r2SCAN predicts that Al3 C5 Zr3 (space group P6_3/mmc) ((0001) plane strained biaxially by +2%) has a lattice parameter a of 3.415 Å, a unit-cell parameter c of 27.37 Å, a ρ of 4.981 g/cm³, an average nearest-neighbor distance of 2.164 Å, a minimum first-shell distance around Zr of 2.328 Å and a distance from Zr to its farthest first-shell neighbor of 2.519 Å. When unstrained Al3 C5 Zr3 (P63/mmc) is measured, a = 3.347, c = 27.642 Å (powder, X-ray diffraction) and the density is 5.02 g/cm³ (ceramic).